Computed values

S2Sc3Si [Immm] by HSE12+SOC -> average volume per atom 18.5 Å^3/atom
CdMg2SSe3Zn [Cm], 1/1 SL by DFT-PBEsol -> average volume per atom 24.7 Å^3/atom
RhSi [Pnma] by PET-OMat-S (machine-learned potential) -> average volume per atom 14.0 Å^3/atom [experiment: RhSi (P21/c): volume = 13.04 Å³/atom (diffraction)]
CoNbTa [P4/mbm], 1/1 SL by DFT-PBEsol -> average volume per atom 15.1 Å^3/atom
cadmium cyanamide [R-3m] by DFT-PBEsol -> average volume per atom 13.0 Å^3/atom [experiment: volume = 13.10 Å³/atom (diffraction)]
PtTe [P6_3/mmc] by SCAN -> average volume per atom 21.1 Å^3/atom [experiment: volume = 19.93 Å³/atom (diffraction)]
In3Ir4Pb3 [P2/c], 2/2 SL by DFT-PBEsol -> average volume per atom 20.4 Å^3/atom
CMgZn [F-43m], 1/1 SL by DFT (r2SCAN) -> average volume per atom 12.0 Å^3/atom
Ca4AgAuO6 [C2/m], 1 + 1 superlattice by SevenNet-l3i5 (machine-learned potential) -> average volume per atom 14.3 Å^3/atom
SrAgBiSe3 [P21/m] by SevenNet-0+D3(BJ) (machine-learned potential) -> average volume per atom 26.5 Å^3/atom
CsBaSb [P63/mmc] by PET-OMAD-S+D3(BJ) (machine-learned potential) -> average volume per atom 37.9 Å^3/atom
silicon ditelluride [Pa-3] by PET-OMat-S (machine-learned potential) -> average volume per atom 27.0 Å^3/atom